Calculated properties

Crystal; Space group; Case; Theory; Remark; Mean atomic volume [Å3/atom]; lab value
Ru3Co3MoW; No. 187; at 20 GPa; DFT (PBE); -; 12.3; -
δ-MoN; P63mc; -; DFT (PBE); -; 10.1; volume 10.01 Å³/atom (diffraction)
ordered Si0.5Ge0.5; No. 164; -; DFT-LDA; -; 21.2; -
tin disulfide; No. 227; -; DFT-LDA; -; 22.3; -
B2NAs; No. 12; -; r2SCAN+rVV10; doubtful: the cells may differ in a second way, such as a distortion that only some of them made, so their differences needn't come from the stated change; 10.8; -
PtGeSeTe; No. 123; -; r2SCAN meta-GGA; -; 21.3; -
AlInCu2Te4; No. 82; -; DFT-LDA; -; 27.5; -
HfAl2SnO6; No. 123; -; MACE-MPA-0 (machine-learned potential); -; 10.4; -